DFT results

[MACE-MPA-0 (machine-learned potential)] Al5P2As2Sb [R3m], at 6 GPa (remark: without LO-TO splitting): ω_max(Γ) = 481 cm-1
[GGA-PBEsol] orthorhombic ordered Mg₀.₅Cd₀.₅S₀.₅Se₀.₅ [#25], -0.8% biaxial strain in the (010) plane (remark: without LO-TO splitting): ω_max(Γ) = 340 cm-1
[HSE03] chalcopyrite BeSnP₂: theoretical minimum direct band gap = 1.602 eV
[SevenNet-l3i5 (machine-learned potential)] tetragonal LiRbK₂OI₂ [#107]: volume per atom = 35 Å³ per atom
[PET-OMat-S (machine-learned potential)] cubic CaAu₄Sb [#216]: volume per atom = 21 Å³ per atom
[HSE] tetragonal Ir₂CuZn [#99], -1.5% uniaxial strain along [100]: electronic DOS in a window of about ±0.2 eV centered on the Fermi energy = 0.447 states/eV per atom, avg. Fermi velocity vF = 5.095 10⁵ m/s, strain energy Es = 2.996 meV/atom, uniaxial tensile stress (negative in compression) = -4.991 GPa
[HSE] tetragonal CdCo₃O₄ [#115] (remark: not the ground state): bulk modulus B = 134 GPa
[BEEF-vdW] orthorhombic Fe₃MnB₂ [#42] (remark: doubtful): volume per atom = 9 Å³ per atom
[optB88-vdW] NaAg3HfS4 [P-43m]: directionally averaged hole effective mass (harmonic mean) = 0.789 m0
[r²SCAN] hexagonal Ti₄AsInN₂ [#187]: resistivity ρ at 300 K = 45 uOhm cm
[HSE] hexagonal Sn₂PbSi [#187], -3% uniaxial strain along [0001]: lowest optical phonon frequency at Γ (imaginary shown as negative) = 19.76 cm-1
[r2SCAN+D3(BJ)-ATM] BaZnMgTe3 [Cmcm]: theoretical Eg = 0.8 eV
[LDA] Mn₂AlB₂ MAB phase: electronic DOS in a window of about ±0.2 eV centered on the Fermi energy = 0.653 states/eV per atom, spin polarisation in the vicinity of the Fermi level = 18.81 %, largest single-site spin moment (m_max) = 0.318 μB [experimental value: ordered moment = 0.71 μB (for Mn, 1.6 K, neutron powder diffraction)]
[GGA-PBEsol] tetragonal BaSrCa₂As₂O [#107]: volume per atom = 25 Å³ per atom
[HISS] monoclinic Sc₄TiVNi₆ [#12]: volume per atom = 15 Å³ per atom
[SCAN+rVV10] rhombohedral VS₂ [#160], -1.2% uniaxial strain along [1-100]: electronic DOS in a window of about ±0.2 eV centered on the Fermi energy = 0.217 states/eV per atom, avg. Fermi velocity vF = 1.477 10⁵ m/s, spin polarisation in the vicinity of the Fermi level = -72.27 %, largest single-site spin moment (m_max) = 0.991 μB
[HSE] trigonal Co₂Zn₂Ge [#164], -1.6% uniaxial strain along [11-20]: electronic DOS in a window of about ±0.2 eV centered on the Fermi energy = 0.376 states/eV per atom, strain energy Es = 1.979 meV/atom, uniaxial tensile stress (negative in compression) = -2.806 GPa
[r²SCAN] Au3VS2Te2 [Cmm2]: ΔHf = -0.3 eV per atom
[r2SCAN+rVV10] tetragonal RuNiCu [#107]: ΔHf = 0.2 eV per atom
[HSEsol] tetragonal CaZnSn [#129]: electronic DOS in a window of about ±0.2 eV centered on the Fermi energy = 0.142 states/eV per atom
[r²SCAN] trigonal Pt₉Al₂Sn [#164]: volume per atom = 15 Å³ per atom
[GGA-PBEsol] rhombohedral ordered Mg₀.₂Cd₀.₄Zn₀.₄O [#160], +2% biaxial strain in the (10-10) plane, other dimensions held (remark: without LO-TO splitting): ω_max(Γ) = 567 cm-1
[r2SCAN+SOC] tetragonal SrCa₂Ag [#99]: ΔHf = -0.1 eV per atom
[PET-MAD-S 1.6 (machine-learned potential)] HfZr2N [Immm]: ΔHf = -1.0 eV per atom
[r²SCAN] tetragonal LaAgGa₂Al [#119]: volume per atom = 20 Å³ per atom
[AM05] B11 TiAg (remark: without LO-TO splitting): ω_max(Γ) = 303 cm-1
[r2SCAN+SOC] Sn2CGe [P63mc], -2.4% biaxial strain in the (10-10) plane: volume per atom = 21 Å³ per atom
[GGA-PBEsol] cubic CuAl [#221], +0.8% biaxial strain in the (001) plane (remark: doubtful: the k-mesh, or the interpolation on it, may be too coarse): lowest optical phonon frequency at Γ (imaginary shown as negative) = 254.7 cm-1
[PET-MAD-S 1.6 (machine-learned potential)] trigonal BeZn₃SSe₃ [#156] (remark: without LO-TO splitting): ω_max(Γ) = 525 cm-1
[r²SCAN] rhombohedral RbYS₂ [#160]: volume per atom = 28 Å³ per atom [experimental value: RbYS2 (R-3m): volume = 26.95 Å³/atom (302 K, diffraction)]
[HLE17] PbGe3O8 [P2/m]: theoretical minimum direct band gap = 0.624 eV
[GGA-PBEsol] cubic Mg₂AuAg [#225], started as I4/mmm: λ = 0.268, conduction-electron mean free path at 300 K = 21.93 nm